First-principles data

CoNiAl (space group P3m1)
functional: DFT (PBEsol)
theoretical band gap: 0.00 eV

MoV4N5 (space group R-3m, no. 166)
functional: DFT (PBEsol)
remark: doubtful
density of states within about 0.2 eV of the Fermi level: 0.829 states/eV per atom

Cu3Au7 (space group C2, no. 5), +1.5% biaxial strain in the (100) plane
functional: SevenNet-l3i5 (machine-learned potential)
volume: 16.7 Å³/atom

YScIn2N4 (space group Pm)
functional: LAK
hole mass (harmonic mean over directions): 0.670 m_e

AgTe (space group F-43m, no. 216)
functional: PBE+D3(BJ)
density of states within about 0.2 eV of the Fermi level: 0.844 states/eV per atom
mean Fermi velocity: 5.761 10⁵ m/s
elastic constant C11: 48.66 GPa
elastic constant C12: 50.95 GPa
elastic constant C44: 1.65 GPa

CoZnTe2 (space group P-3m1), -0.75% uniaxial strain along [11-20]
functional: DFT (PBEsol)
volume: 19.6 Å³/atom

Al4PAs3 (space group Pmm2, no. 25)
functional: MACE-MPA-0+D3(BJ) (machine-learned potential)
shear modulus (Hill average): 36.68 GPa
Young's modulus (Hill average): 97.20 GPa
Poisson's ratio (Hill average): 0.325
Vickers hardness (empirical estimate): 5.539 GPa
longitudinal speed of sound in a polycrystal: 6.427 km/s
transverse speed of sound in a polycrystal: 3.274 km/s

InAl3P2As2 (space group Pmm2)
functional: HSE06@PBE
theoretical band gap: 1.80 eV

Co3Ca4F14 (space group P-62m, no. 189)
functional: PBE+U
lattice constant a: 6.410 Å
lattice constant c: 7.311 Å

Hf4Si3Ge (space group P2/m, no. 10)
functional: DFT (PBEsol)
formation energy: -0.53 eV/atom

matlockite (PbFCl), -0.75% biaxial strain in the (001) plane
functional: DFT (r2SCAN)
theoretical band gap: 3.90 eV
experimental value: unstrained PbFCl (P4/nmm): band gap = 5.2 eV (single crystal, reflection spectroscopy)

Al2GaIn2P5 (space group R3m, no. 160), +1.2% uniaxial strain along [1-100]
functional: DFT (r2SCAN)
mean transverse strain: -0.297 %